r2SCAN run on orthorhombic KHg2 in No. 74 finished: lattice parameter a = 5.228 angstrom, cell length b = 8.020 angstrom, cell length c = 9.018 angstrom; vs experimental value: a = 5.16, b = 8.1, c = 8.77 Å (diffraction, on the paper's own axes)
SevenNet-0 (machine-learned potential) run on WC-type MoN in P-6m2, (11-20) surface, 7.2 Å film finished: specific surface energy = 1.3 J/m^2
r2SCAN run on tetragonal Sr2HfSnO6 in No. 87 (remark: doubtful) finished: directionally averaged hole effective mass (harmonic mean) = 1.942 m0
HSE06@PBE run on orthorhombic Ge2N2O in No. 36, (010)-oriented surface, 8.7 Å thin film finished: electron affinity χ = 4.5 eV
revPBE run on monoclinic Ge2SiN4 in No. 6 finished: calculated E_gap = 3.0 eV
SevenNet-0 (machine-learned potential) run on M'-YTaO4 in P2/c, neutral H interstitial, 24-atom cell, from the pure elements finished: defect formation enthalpy ΔH_f = 1.5 eV
PBEsol run on monoclinic Sn5Si7 in No. 8 finished: average DOS within approximately ±0.4 eV of the Fermi level = 0.099 states/eV per atom, G_VRH = 38.47 GPa, E_Hill = 96.28 GPa, ν_VRH = 0.251, empirical Vickers hardness estimate = 5.808 GPa
PBEsol run on monoclinic HfZrNiP in No. 11, (010)-oriented surface, 5.4 Å thin film finished: workfunction = 3.6 eV
PBE run on FeB-type TiSi in Pnma, (010) surface, 5.4 Å film finished: workfunction = 4.0 eV
PBEsol run on orthorhombic CdZnSiO4 in No. 24, Si_{i}^0, 28-atom cell, μ_i = μ_i(pure element) finished: defect formation enthalpy ΔH_f = 2.8 eV
LDA run on trigonal VMoN2 in No. 164 finished: ΔH_f = -1.4 eV per atom
PBE run on TiGeSi in C2/c, (001) surface, 10.9 Å film finished: ⟨d_NN⟩ = 2.565 angstrom, separation of the film's two opposite outermost atomic planes = 9.140 angstrom, shortest interatomic contact = 2.476 angstrom